At the HSE06, with r2SCAN's spin-orbit correction level, ordered In₀.₂₅Ga₀.₇₅N in Pmc2₁, No. 26 (light: 520, lifetime: 1, gap: HSE06, bands: semilocal) shows a calculated band gap in the cell of 2.25 eV. Experimentally, In0.25Ga0.75N (alloy, P63mc) has a band gap of 2.55 eV (film, 105 nm, 295 K, optical transmission).

According to HSE06, with r2SCAN's spin-orbit correction, ordered BaTe₀.₅Se₀.₅ in R-3m, No. 166 (light: 405, lifetime: 1, gap: HSE06, bands: semilocal) has a calculated band gap in the cell of 2.16 eV.